{"compound": "HgCd2BeS4", "space_group": "Pm", "method": "GGA-PBEsol", "remark": "doubtful: it includes the strain energy of another functional's geometry", "enthalpy of formation [eV atom⁻¹]": -0.58}
{"compound": "WCeBa2S6", "space_group": "P4/mmm", "method": "PET-OMat-S (machine-learned potential)", "V/N [A^3/atom]": 26.1}
{"compound": "NiTaSi", "space_group": "F-43m", "method": "LDA", "DOS within ~0.2 eV of E_F [states/eV per atom]": 0.723, "mean Fermi speed [10⁵ m/s]": 3.857, "modulus of rigidity (Hill average) [GPa]": 86.30, "VRH Young's modulus [GPa]": 229.0, "C11 [GPa]": 330.9, "C12 [GPa]": 164.8}
{"compound": "Hg2ClI", "space_group": "I4mm", "system": "+1% uniaxial strain along [110]", "method": "r2SCAN+D3(BJ)", "mean transverse normal strain [%]": -0.055}
{"compound": "NbAlO4", "space_group": "P21/c", "method": "GW (G₀W₀@PBE)", "calculated bandgap [eV]": 2.80}
{"compound": "ordered HgSe0.5Te0.5", "space_group": "R-3m", "method": "PET-MAD-S 1.6 (machine-learned potential)", "enthalpy of formation [eV atom⁻¹]": -0.08}
{"compound": "FeCo", "space_group": "R-3m", "system": "-1.5% uniaxial strain along [0001]", "method": "GGA-PBEsol", "calculated bandgap [eV]": 0.00, "measured": "unstrained FeCo (phase not stated): band gap = 0 eV (metallic, no gap)"}
{"compound": "AuLiTe", "space_group": "Fddd", "system": "-1.5% uniaxial strain along [010]", "method": "GGA-PBE", "lattice parameter a [Å]": 10.15, "b [Å]": 10.63, "unit-cell edge length c [Å]": 11.97, "calculated density [g/cm3]": 6.822, "average nearest-neighbour interatomic distance [Å]": 2.687, "minimum first-shell coordination distance d_min of Te [Å]": 2.607}
{"compound": "InBNSb", "space_group": "P3m1", "system": "+1.5% biaxial strain in the (11-20) plane", "method": "GGA-PBE", "remark": "doubtful", "mean Fermi speed [10⁵ m/s]": 3.667}
{"compound": "InGa2As3", "space_group": "Imm2", "system": "+1.5% uniaxial strain along [001]", "method": "SevenNet-0 (machine-learned potential)", "strain energy per atom [meV atom⁻¹]": 0.847, "tension-positive uniaxial stress [GPa]": 0.727}
{"compound": "Sn2Ge2SeS2Te", "space_group": "P1", "method": "GGA-PBEsol", "enthalpy of formation [eV atom⁻¹]": -0.28}
{"compound": "HgAc4LiGe2", "space_group": "R-3m", "system": "+3% uniaxial strain along [0001]", "method": "rev-vdW-DF2", "DOS within ~0.2 eV of E_F [states/eV per atom]": 0.993}
{"compound": "rhombohedral RbGeI3", "method": "r²SCAN", "average electron effective mass [mₑ]": 0.27}
{"compound": "CrWNb2N4", "space_group": "Amm2", "method": "optB88-vdW", "remark": "doubtful: it includes the strain energy of another functional's geometry", "energy difference ΔE with respect to the Fmm2 ordered configuration [meV atom⁻¹]": 4.002}
{"compound": "Mg4TeO7", "space_group": "F-43m", "method": "MACE-MPA-0 (machine-learned potential)", "modulus of rigidity (Hill average) [GPa]": 39.74, "VRH Young's modulus [GPa]": 105.9, "C11 [GPa]": 133.2, "C12 [GPa]": 91.31, "C44 [GPa]": 60.90, "isotropic Poisson ratio (VRH)": 0.332}
{"compound": "ordered Cd0.5Zn0.5Te", "space_group": "P3m1", "method": "MACE-MPA-0 (machine-learned potential)", "V/N [A^3/atom]": 33.2}
{"compound": "SnHfS4", "space_group": "Cmmm", "system": "-0.75% biaxial strain in the (001) plane", "method": "WC", "calculated bandgap [eV]": 0.00}
{"compound": "Al3B5N8", "space_group": "Cm", "system": "-2% uniaxial strain along [100]", "method": "r²SCAN", "reciprocal of the direction-averaged inverse hole effective mass [mₑ]": 0.734, "strain energy per atom [meV atom⁻¹]": 5.403, "tension-positive uniaxial stress [GPa]": -11.11}
{"compound": "MgYLuO4", "space_group": "I4mm", "method": "PBE0@PBE", "calculated bandgap [eV]": 5.70}
{"compound": "HfZrO4", "space_group": "Cmmm", "system": "+6.75% shear strain between [100] and [010]", "method": "GGA-PBE", "remark": "without LO-TO splitting", "highest-frequency Γ mode without LO–TO splitting [cm-1]": 760}
{"compound": "NiAuPd2Ge2", "space_group": "P-6m2", "system": "on the lattice of Pd2CoNiGe2", "method": "GGA-PBEsol", "average nearest-neighbour interatomic distance [Å]": 2.435, "Au-site bond length averaged over the 3 nearest neighbours [Å]": 2.349}
{"compound": "Ge2Si", "space_group": "C2/m", "system": "at 4 GPa", "method": "PET-OMat-S (machine-learned potential)", "remark": "without LO-TO splitting", "highest-frequency Γ mode without LO–TO splitting [cm-1]": 480}
{"compound": "CsCl-type MnHg", "space_group": "Pm-3m", "method": "rSCAN", "magnetic moment [Bohr magnetons per atom]": 0.00}
{"compound": "AlGaBN3", "space_group": "P3m1", "system": "at 3 GPa", "method": "GGA-PBE", "calculated bandgap [eV]": 3.28}
{"compound": "TiW2NbSi4", "space_group": "Pmm2", "method": "rVV10", "DOS within ~0.2 eV of E_F [states/eV per atom]": 0.462}
{"compound": "wolframite-type WNiO4", "system": "spins ferromagnetic", "method": "r²SCAN", "maximum site-projected spin moment [μ_B]": 1.665, "measured": "WNiO4 (P2/c): ordered moment = 2.25 μB (single crystal, for Ni, single-crystal neutron diffraction)"}
{"compound": "Mg2CaSb2", "space_group": "P-3m1", "system": "+2.4% uniaxial strain along [1-100], other dimensions held", "method": "GLLB-SC", "remark": "doubtful: the result may have an error that comes from the set-up or the analysis", "average electron effective mass [mₑ]": 0.32}
{"compound": "GaFe3C", "space_group": "Pm-3m", "method": "PET-OMat-S (machine-learned potential)", "incompressibility [GPa]": 200}
{"compound": "PtNi3GeSi3", "space_group": "Pm", "system": "+0.8% biaxial strain in the (001) plane", "method": "GGA-PBE", "V/N [A^3/atom]": 13.5}
{"compound": "coesite (SiO2)", "system": "-1.5% biaxial strain in the (001) plane", "method": "non-SCC DFTB (tight binding)", "frequency of the lowest Γ-point optical mode (negative values denote imaginary frequencies) [cm-1]": 77.30}
{"compound": "cubic BaZrO3", "space_group": "Pm-3m", "system": "-0.8% uniaxial strain along [111]", "method": "rigid-ion Morse (force field)", "V/N [A^3/atom]": 14.7, "measured": "unstrained BaZrO3 (Pm-3m): volume = 14.73 Å³/atom (diffraction)"}
{"compound": "NiIrDy2", "space_group": "Fm-3m", "system": "+1% uniaxial strain along [001]", "method": "GGA-PBEsol", "calculated density [g/cm3]": 12.81, "average nearest-neighbour interatomic distance [Å]": 2.894, "minimum first-shell coordination distance d_min of Ni [Å]": 2.894, "maximum distance from Ni to its first-shell neighbors [Å]": 2.894, "mean transverse normal strain [%]": -0.297}